monoclinic BeHg$_2$Zn (001) (space group P2$_1$, #4), 12.6 Å film | PW91 (remark: doubtful: it includes the strain energy of another functional's geometry) | surface formation energy -0.06 J/m²
anticotunnite Na$_2$S (001), 12.5 Å film | RPBE (remark: doubtful: it includes the strain energy of another functional's geometry) | surface formation energy 0.33 J/m²
trigonal PtS$_2$ (space group P$\bar{3}$m1, #164), 2D form, 1 layer | HSEsol | computed E$_{gap}$ 2.69 eV [measured: PtS2 (1T layered, P-3m1): band gap 1.03 eV (few layers, film, 3.8 nm, 77 K, STS)]
akimotoite (MgSiO$_3$) (space group R$\bar{3}$, #148), (0001) surface plane, 18.3 Å film | r2SCAN | surface formation energy 1.25 J/m²
B-phase VO$_2$ (001), 18.5 Å film | r2SCAN | electronic DOS in a window of about ±0.2 eV centered on the Fermi energy 0.327 states/eV per atom | spin polarization around the Fermi energy 100 % | maximum local spin moment 1.015 Bohr magnetons
cubic CeB$_6$ (111) (space group Pm$\bar{3}$m, #221), 7.1 Å film | PET-OMat-S (machine-learned potential) | surface formation energy 1.54 J/m²
monoclinic IrAl$_3$ (010) (space group C2/m, #12), 7.3 Å film | PBEsol | surface formation energy 1.71 J/m²
palmierite-type Sr$_3$P$_2$O$_8$, fluorine dopant on an oxygen site (2-fold site), 12.5% F | HSE06@PBE | computed energy of the lowest unoccupied state relative to the highest occupied state 2.278 eV | total spin moment m$_s$ of the cell 1 Bohr magnetons | maximum local spin moment 0.263 Bohr magnetons
Ga$_6$Te$_3$Se$_2$S, 2D form | HSE03 | computed E$_{gap}$ 1.71 eV
cubic SrBi$_3$ (111) (space group Pm$\bar{3}$m, #221), 8.6 Å film | PBEsol | electronic DOS in a window of about ±0.2 eV centered on the Fermi energy 0.615 states/eV per atom
shandite-type Co$_3$Sn$_2$S$_2$, neutral sulfur-on-cobalt antisite defect, 28-atom cell | revPBE | electronic DOS in a window of about ±0.4 eV centered on the Fermi energy 0.513 states/eV per atom | spin polarization around the Fermi energy 15.72 % | total spin moment m$_s$ of the cell 4.595 Bohr magnetons | maximum local spin moment 0.508 Bohr magnetons
orthorhombic Ru$_2$Pt (001) (space group Immm, #71), 8.2 Å film | PBE | electronic DOS in a window of about ±0.2 eV centered on the Fermi energy 1.600 states/eV per atom
tetragonal InTe (101) (space group I4/mcm, #140), 5.4 Å film | LDA | CBM depth below vacuum 4.34 eV
hexagonal ordered In$_{0.5}$Ga$_{0.5}$S (space group P6$_3$mc, #186), silicon dopant on a gallium site, under +1.5% of biaxial strain in the (0001) plane, 12.5% Si | PBE+D3(BJ) | a 3.777 angstrom | lattice parameter c 15.65 angstrom | ⟨d$_{NN}$⟩ (dopant site, 4-fold coordination) 2.319 angstrom | per-atom volume change ΔV/V$_0$ -0.500 %
trigonal Si$_5$C (11$\bar{2}$0) (space group P3m1, #156), 5.4 Å film | PBEsol | electronic DOS in a window of about ±0.2 eV centered on the Fermi energy 0.271 states/eV per atom
tetragonal PtNi$_3$Al$_4$ (110) (space group P4/mmm, #123), 8.2 Å film | PBEsol | electronic DOS in a window of about ±0.2 eV centered on the Fermi energy 0.434 states/eV per atom
zincblende GaN (space group F$\bar{4}$3m, #216), neutral interstitial lithium atom, 32-atom cell, N-rich | PBE+D3(BJ) (remark: doubtful: it includes the strain energy of another functional's geometry) | formation enthalpy 1.76 eV
orthorhombic TaW (space group Cmmm, #65), hafnium dopant on a tantalum site, 1 in 16 | r2SCAN | a 3.230 angstrom | lattice constant b 4.639 angstrom | lattice parameter c 4.519 angstrom | ⟨d$_{NN}$⟩ (dopant site, 8-fold coordination) 2.829 angstrom | per-atom volume change ΔV/V$_0$ 0.477 %
rhombohedral WSSe (space group R3m, #160), 2D form, 1 layer | PBE+D3(BJ) | nearest-neighbor distance averaged over all atoms 2.455 angstrom | thickness d from the bottommost to the topmost atom 3.261 angstrom | a 3.221 angstrom
orthorhombic AlGaNP (space group Pmn2$_1$, #31) | HSEsol (remark: doubtful: the step to a band edge, which was taken from another method's bands, may not hold here) | computed E$_{gap}$ 0.00 eV
rhombohedral ordered AlAs$_{0.5}$Sb$_{0.5}$ (space group R3m, #160) | PBEsol | average electron effective mass 0.08 m0
zincblende AlAs (space group F$\bar{4}$3m, #216) | PBE | atomic volume 23.6 Å³ per atom [measured: volume 22.67 Å³/atom (diffraction)]
trigonal Al$_3$As$_2$Sb (space group P3m1, #156), tin dopant on an antimony site, 1 in 4 | PBEsol (remark: doubtful: the moment doesn't fit the electron count, so bands are partly filled on this k-mesh) | total spin moment m$_s$ of the cell 0.555 Bohr magnetons | maximum local spin moment 0.117 Bohr magnetons
CdCl$_2$, sulfur dopant on a chlorine site in a sheet, 1 in 24 | LDA | computed largest E$_g$ near the Fermi energy 3.126 eV | computed energy of the lowest unoccupied state relative to the highest occupied state 0.308 eV